compound  symmetry  theory  volume [Å^3/atom]  lab value
CrFe5N2  C2, No. 5  DFT (PBE)  10.1  -
C2NS2Cl3  P21/m  r2SCAN+D4  21.4  C2NS2Cl3 (P212121): volume = 20.88 Å³/atom (173 K, diffraction)
Ca2AlSbN4  I-4, No. 82  r2SCAN+rVV10  14.0  -
Ra2P2PoS5  P-1, No. 2  r2SCAN+rVV10  28.4  -